First-principles data

When Ca16ON8F7 [P-1] is calculated with hybrid DFT (HSE06), the cell volume per atom is 15 A^3/atom. When a (010) slab of BGGSe (BaGa2GeSe6) [P1] is calculated with r²SCAN+rVV10 (remark: from the mean of two faces 1.1 eV apart), the E_vac − E_CBM (semilocal DFT) is 3.76 eV and the semilocal ionization energy is 6.02 eV. We ran a Pourbaix diagram (r²SCAN, with tabulated energies of ions and oxides) on LaPt5Si3 [Cmcm] (pH: 7) and found that its Pourbaix decomposition energy at pH 7 and 1.23 V is 3.64 eV/atom, its atomic fraction lost to dissolution or gas evolution at pH 7 and 1.23 V (excluding O and H) is 44 % and its volume of O-bearing solid corrosion products normalized to the volume of material consumed (pH 7, 1.23 V) is 1.0. We ran a Pourbaix diagram (r²SCAN+rVV10, with tabulated energies of ions and oxides) on BiCeSrBaO6 [P-1] (pH: 7) and found that its Pourbaix decomposition energy at pH 7 and 1.23 V is 0.35 eV/atom, its atomic fraction lost to dissolution or gas evolution at pH 7 and 1.23 V (excluding O and H) is 50 % and its volume of O-bearing solid corrosion products normalized to the volume of material consumed (pH 7, 1.23 V) is 0.5. When CuLi [Fd-3m] is calculated with DFT (r2SCAN), the magnetization M is 0.0 μB per atom. When CuBa2O2Cl [R-3m] is calculated with DFT (r2SCAN), the separation between the STH level and the top of the valence band is 1.11 eV and the hole self-trapping energy is 0.49 eV. We ran r²SCAN+rVV10 on Ca4SrO5 [C2/m] and found that its magnetization M is 0.0 μB per atom. We ran hybrid DFT (HSE06) on ZnMg2SeS2 [Cmc21] and found that its theoretical E_g (direct) is 3.86 eV and its theoretical energy gap including spin-orbit interaction is 3.79 eV.